DFT-r2SCAN run on tetragonal CrPd9Ag2 (P4/mmm, No. 123), AFM, alternating (100) planes finished: calculated band gap = 0.00 eV
DFT-HSE06 run on rhombohedral MgV2O4 (R3m, No. 160) (remark: not the ground state) finished: calculated band gap = 2.21 eV
rev-vdW-DF2 run on trigonal AlPSnS (P3m1, No. 156) finished: calculated band gap = 0.72 eV
DFT-r2SCAN run on 6H-SiC (P63mc), +5.4% shear strain between [11-20] and [1-100] finished: calculated band gap = 1.87 eV [lab value: unstrained SiC (6H, P63mc): band gap 3.05 eV]
evGW0@r²SCAN run on trigonal In7GaSe4S4 (P3m1, No. 156), (0001) in-plane biaxial strain of +3%, no out-of-plane cell relaxation finished: calculated band gap = 1.13 eV
DFT-HSE06 run on L12 Fe3Ga, parallel spin configuration finished: calculated band gap = 0.00 eV
DFT-PBEsol run on tetragonal Ti2Mo2AgCu3 (P4mm, No. 99) finished: calculated band gap = 0.00 eV
r²SCAN+D3(BJ)+SOC run on monoclinic C6H4BCl3N2Se (C2/m, No. 12) finished: calculated band gap = 1.77 eV
DFT-HSE06 run on CrAuPd6 (P4/mmm) (remark: not the ground state) finished: calculated band gap = 0.00 eV
DFT-HSE06 run on hexagonal LiAgC2 (P-6m2, No. 187), (0001) in-plane biaxial strain of -1.5% finished: calculated band gap = 2.31 eV
DFT-PBEsol run on TiPtAl (P63/mmc) finished: calculated band gap = 0.00 eV
HSE06+D3(BJ) run on monoclinic HfPt2Se6 (C2/m, No. 12) finished: calculated band gap = 1.04 eV
DFT-HSE06 run on orthorhombic Mn5Sn6 (Immm, No. 71), constrained to the Mn5Ga6 lattice (remark: doubtful: it relaxed to a cell whose proportions differ from the given one's by over 8%) finished: calculated band gap = 0.00 eV
r²SCANh run on hexagonal RbYO2 (P6_3/mmc, No. 194), under 10 GPa finished: calculated band gap = 5.26 eV
DFT-r2SCAN run on stannite CZGSe (I-42m, No. 121), (110) in-plane biaxial strain of +0.75% (remark: doubtful: the gap is so narrow that the bands may be crossed or inverted) finished: calculated band gap = 0.04 eV [lab value: unstrained Cu2ZnGeSe4 (phase not stated): band gap 1.63 eV (direct)]
HSE06+D3(BJ) run on monoclinic Hf2NbSnS8 (P2/m, No. 10), ε_[001] = -1%, uniaxial finished: calculated band gap = 0.00 eV
TM run on NbPt3 (Pmmn), -0.5% biaxial strain in the (100) plane finished: calculated band gap = 0.00 eV
SCAN run on cubic MnBiO3 (Pm-3m, No. 221) finished: calculated band gap = 0.00 eV [lab value: MnBiO3 (monoclinic distorted perovskite, C2/c): band gap 0.9 eV (powder, soft X-ray emission and absorption)]
rev-vdW-DF2 run on trigonal Ti5Ir3Ga2 (P3m1, No. 156), constrained to the Ti5Cu3Ga2 lattice finished: calculated band gap = 0.00 eV
DFT-r2SCAN run on monoclinic Ca3WO6 (tricalcium tungstate) (P2_1/c, No. 14), (100) in-plane biaxial strain of +1% finished: calculated band gap = 3.58 eV [lab value: unstrained Ca3WO6 (P21/c): band gap 3.6 eV (powder, diffuse reflectance)]
r²SCAN+rVV10 run on orthorhombic CH4N2O (Pnma, No. 62), under 2 GPa finished: calculated band gap = 5.69 eV
rev-vdW-DF2+SOC run on tetragonal CuNi5Mn2 (I4/mmm, No. 139) finished: calculated band gap = 0.00 eV
DFT-HSE06 run on rhombohedral Ga4B3N7 (R3m, No. 160) finished: calculated band gap = 4.07 eV
GW (G0W0 from PBE) run on hexagonal KLaO2 (P6_3/mmc, No. 194), constrained to the KYO2 lattice finished: calculated band gap = 4.82 eV